Simulation summary

Within PBE0@PBE, ordered CdS0.25Se0.5Te0.25 in Pmm2 is found to have a theoretical energy gap of 2.0 eV. HfSn3O8 in Cmmm was studied in HSE06, where its theoretical energy gap equals 3.7 eV. Within PBE, Mg2ZnO3 in P-6m2 (under uniaxial strain of +2.4% in the [1-100] direction, other dimensions fixed) is found to have a theoretical energy gap of 1.7 eV. PtSn4 in Ccce (ε_biax = +1.5% in the (001) plane, all other strains zero) was studied in AM05, where its theoretical energy gap equals 0.0 eV. Experiment gives unstrained PtSn4 (orthorhombic PtSn4 type, Ccce) a band gap of 0 eV (metallic, no gap). Within HSE06, Sn2TiS5Se in P3m1 (remark: doubtful: the step to a band edge, which was taken from another method's bands, may not hold here) is found to have a theoretical energy gap of 0.8 eV. Within GW (G0W0@PBE), tetragonal BaTiO3 ((001) in-plane biaxial strain of -2%) is found to have a theoretical energy gap of 3.6 eV. Experiment gives unstrained BaTiO3 (tetragonal, P4mm) a band gap of 3.3 eV. Within HSE06@PBE, rutile SnO2 in P42/mnm (+3.6% biaxial strain in the (001) plane, other dimensions held) is found to have a theoretical energy gap of 2.1 eV. In experiments on unstrained SnO2 (rutile, P42/mnm), the band gap is 3.5 eV. zinc-blende SiGe in F-43m was studied in MS2, where its theoretical energy gap equals 0.9 eV. Experimentally, Si0.5Ge0.5 (alloy, amorphous) has an optical gap of 1.43 eV (film, hydrogenated a-Si,Ge:H, about 50 at.% Ge, magnetron sputtered, Tauc plot). Within GW (G0W0@PBE), anatase TiO2 in I41/amd (+4.5% shear strain between [110] and [001]) is found to have a theoretical energy gap of 3.6 eV. Experiment gives unstrained TiO2 (anatase, I41/amd) a band gap of 3.14 eV (powder, single-beam photoacoustic spectroscopy). Within r²SCAN, ordered W0.25Mo0.75C in P63/mmc ((0001) in-plane biaxial strain of -1.2%) is found to have a theoretical energy gap of 0.0 eV. alpha-NaN3 (under 3 GPa) was studied in rev-vdW-DF2, where its theoretical energy gap equals 4.2 eV. Within PBEsol0, LiC in Immm (+3% uniaxial strain along [001]) is found to have a theoretical energy gap of 5.2 eV. chalcopyrite BeSnAs2 was studied in LDA (VWN), where its theoretical energy gap equals 0.6 eV. NaCaIn3P4 in P-43m was studied in PBE+D4, where its theoretical energy gap equals 0.6 eV. Li2TiWO6 in R3 (at 3 GPa) was studied in MS2, where its theoretical energy gap equals 3.9 eV. CuSbSe2 in Immm was studied in rev-vdW-DF2, where its theoretical energy gap equals 0.0 eV. Experimentally, CuSbSe2 (Pnma) has an optical gap of 1.04 eV (taken as an indirect gap, at an unstated temperature, by diffuse reflectance, on a powder). GeHfO3 in Pm-3m was studied in PBE, where its theoretical energy gap equals 1.4 eV. Within PBE, MgZnO2 in Cm is found to have a theoretical energy gap of 1.9 eV. Experiment gives MgZnO2 (alloy, P63mc) a band gap of 4.5 eV (film). Within LDA, Nb2W3C2N3 in Pm (+3% biaxial strain in the (010) plane, other dimensions held) is found to have a theoretical energy gap of 0.0 eV. Within r²SCAN, ordered Sn0.25Si0.75C in P-43m (-2.4% uniaxial strain parallel to [111]) is found to have a theoretical energy gap of 1.9 eV. ordered ZnSe0.5Te0.5 in P3m1 was studied in HSE06@PBE, where its theoretical energy gap equals 1.4 eV. Experimentally, ZnSe0.5Te0.5 (alloy, F-43m) has a band gap of 2.3 eV. Within PBEsol, Au2PdInSn4 in P2/m ((001) in-plane biaxial strain of +0.75%) is found to have a theoretical energy gap of 0.0 eV. ordered GaP0.375As0.625 in Amm2 was studied in HSE06@PBE, where its theoretical energy gap equals 1.7 eV. monoclinic Ag3VO4 was studied in HSE06, where its theoretical energy gap equals 2.1 eV.